With r²SCAN+D3(BJ), we obtain for HfSe2Br2 in C2/m a mean atomic volume of 27.2 Å3/atom.
Calculations on Sn5PbAs6 in Cm (with the lattice vectors of Sn5GeAs6) with HSE06+D3(BJ) yield a calculated band gap of 0.33 eV.
With r²SCAN+rVV10, we obtain for HfZrNbTe6 in P3m1 a density of states within about 0.2 eV of the Fermi energy of 0.426 states/eV per atom.
With r²SCAN, we obtain for Cu2Hg2In2TeS5 in P1 an ω_max(Γ) of the simulation cell of 312.2 cm⁻¹ and a CuHgInTe3–CuHgInS3 mixing energy (Cm endmembers as reference) of 16.32 meV/atom.
With r²SCAN, we obtain for Cu2ZnCl4 in P-42m an ε(0) of 6.2.
With HSE06, we obtain for NaY2AgSe4 in P2/m (at p = 4 GPa) a calculated min. direct gap of 2.743 eV.
Calculations on SnGeSi8C2 in Cm with HSE06 yield a calculated band gap of 0.00 eV.
With optB88-vdW, we obtain for CaAuAs in P-6m2 (+4.5% strain applied along the [1-100] axis) a mean atomic volume of 23.3 Å3/atom.
Calculations on Mg2STe in R3m with PET-OMat-S (machine-learned potential) yield a mean atomic volume of 28.4 Å3/atom.
Calculations on ZrSe2 in Pbca with HSE06 yield a calculated band gap of 1.28 eV. Experimentally, ZrSe2 (P-3m1) has a band gap of 1.18 eV.
Calculations on AlAgCu2 in P4mm with HSE06 yield a calculated band gap of 0.00 eV.
With rVV10, we obtain for CdNSe3 in R-3 an E_form of 0.24 eV/atom.
With PBEsol, we obtain for Ti3WAl2 in P4/mmm a resistivity–mean free path product in the basal plane of 14.97 10⁻¹⁶ Ω m², a ρ0λ along c of 28.02 10⁻¹⁶ Ω m², a ν (Hill average) of 0.296, a polycrystalline P-wave velocity of 5.835 km s⁻¹, a polycrystalline transverse sound velocity of 3.141 km s⁻¹ and a Debye temperature (elastic) of 416.1 K.
Calculations on CdSnS2 in P4/mmm with optB88-vdW yield an E_form of -0.61 eV/atom.
With PBEsol, we obtain for MgAg2Cu in I4/mmm an E_form of -0.09 eV/atom.
With rVV10, we obtain for InAlP2 in I-42d (+3% biaxial strain in the (001) plane, other dimensions held) a lowest zone-center optical phonon frequency (negative if imaginary) of 83.53 cm⁻¹.